Calculated properties

HSE run on Pb3Nb2O8 (R-3m) finished: volume = 16.3 Å³/atom
MACE-MPA-0 (machine-learned potential) run on CdCr2VO6 (R3), +3% uniaxial strain along [11-20] finished: volume = 11.2 Å³/atom
r²SCAN run on ordered K₀.₂₅Rb₀.₇₅I (No. 65) finished: volume = 49.2 Å³/atom
PET-MAD-S 1.6 (machine-learned potential) run on Ba₂InSn (No. 8), uniaxially strained by -4.5% along [100] finished: volume = 45.0 Å³/atom
r2SCAN+D3(BJ) run on CBr4 (C2/c), at 8 GPa finished: volume = 21.3 Å³/atom
GGA-PBEsol run on Mg₂O₃Zn (No. 139), (100) biaxial strain, ε = -0.5% finished: volume = 9.4 Å³/atom
GGA-PBEsol run on HfZr3Ti3Al (P3m1) finished: volume = 19.3 Å³/atom
HISS+SOC run on AlAuSc₂ (No. 123) finished: volume = 19.5 Å³/atom
HSE run on ordered Ga₀.₄Al₀.₆As₀.₂Sb₀.₈ (No. 8), uniaxially strained by +2% along [010] finished: volume = 28.2 Å³/atom
SevenNet-0 (machine-learned potential) run on MnP-type GePd (No. 62), (001) biaxial strain, ε = -3.6% finished: volume = 16.3 Å³/atom; vs lab value: unstrained GePd (Pnma): volume 15.75 Å³/atom (diffraction)
CHGNet 0.3.0+D3(BJ) (machine-learned potential) run on Ca₂NiO₆Pt (No. 164) finished: volume = 11.9 Å³/atom
r²SCAN run on As₂MnMo (No. 31), magnetic configuration: parallel finished: volume = 16.1 Å³/atom
PET-MAD-S 1.6+D3(BJ) (machine-learned potential) run on La₂LiNbO₆ (No. 14) finished: volume = 12.6 Å³/atom
r²SCAN run on NiAs-type TeZr finished: volume = 24.1 Å³/atom; vs lab value: volume 22.75 Å³/atom (diffraction)
PET-OMat-S+D3(BJ) (machine-learned potential) run on CdHgSeTe (R3m) finished: volume = 32.1 Å³/atom
PET-OMat-S (machine-learned potential) run on Al₄Nb₃ (No. 139) finished: volume = 17.3 Å³/atom
OFR2 run on Li₆W (No. 225) (remark: doubtful: a missing or small moment may come from starting with too little spin, or none) finished: volume = 18.3 Å³/atom
GGA-PBEsol run on Cd4ZnS3Te2 (Cm) finished: volume = 27.1 Å³/atom
GGA-PBEsol run on Pd3Cu7 (C2/m), -2.4% uniaxial strain along [001] finished: volume = 12.3 Å³/atom
r2SCAN+D3(BJ) run on Br₄CuIn (No. 12) finished: volume = 26.7 Å³/atom
r2SCAN+D3(BJ) run on C4H10N4Se2 (P21/c) finished: volume = 10.4 Å³/atom
r²SCAN run on KTe₆U₂ (No. 71) finished: volume = 35.0 Å³/atom
MACE-MPA-0 (machine-learned potential) run on DyFO (No. 166) finished: volume = 13.5 Å³/atom
r2SCAN+D3(BJ) run on NbSeTa (No. 74) finished: volume = 18.7 Å³/atom
GGA-PBEsol run on In₄IrPt₃Sr₂ (No. 115) finished: volume = 22.4 Å³/atom
HSE run on O₆PtSr₂Ti (No. 87) finished: volume = 12.0 Å³/atom
WC run on Sc₂Te (No. 186) finished: volume = 25.5 Å³/atom
GGA-PBEsol run on Ag₄Sc₅Zn (No. 123), uniaxially strained by -1.5% along [110] finished: volume = 19.0 Å³/atom
r²SCAN run on Pb2HfNbO6 (I4mm) finished: volume = 13.9 Å³/atom
PET-OMat-S (machine-learned potential) run on C₂FeSc (No. 129) finished: volume = 10.2 Å³/atom
GGA-PBEsol run on Mn4NiGa5 (P4/mmm) finished: volume = 12.6 Å³/atom
EAM (force field) run on Co₉Ta₂W (No. 160) finished: volume = 12.2 Å³/atom